First-principles data

- Ga3PAs2(11-20) [P3m1, no. 156], film 7.9 angstroms in thickness: GGA-PBE ionization potential 5.1 eV
- sphalerite (zinc sulphide), (110) facet, film 17.0 angstroms in thickness: PBE0@PBE ionization potential 7.3 eV [experimental value: ionisation energy 7.5 eV ((110) face, photoemission)]
- corundum-type indium(III) oxide(10-11) [R-3c, no. 167], film 9.2 angstroms in thickness: LDA ionization potential 7.0 eV [experimental value: In2O3 (Ia-3): ionisation energy 8.15 eV]
- ordered As2S1.5Se1.5, neutral selenium vacancy (site 3 of 3) in a sheet, calculated in a cell of 30 atoms: r2SCAN+rVV10 (remark: doubtful) ionization potential 5.4 eV
- ScH2Cl [P6/mmm], (11-20) surface, 5.4 Å film: GGA-PBE ionization potential 4.7 eV
- boron nitride (BN) [P-6m2, no. 187], two-dimensional (2D) nanosheet, N = 3 layers: PBE0@PBE ionization potential 7.0 eV
- Sb4Se3Te3, S substituting for Se (6-fold site) in a sheet, 1 in 6: r²SCAN ionization potential 5.3 eV
- Al2InGaTeSe3, two-dimensional (2D) nanosheet: r2SCAN+rVV10 (remark: doubtful) ionization potential 6.1 eV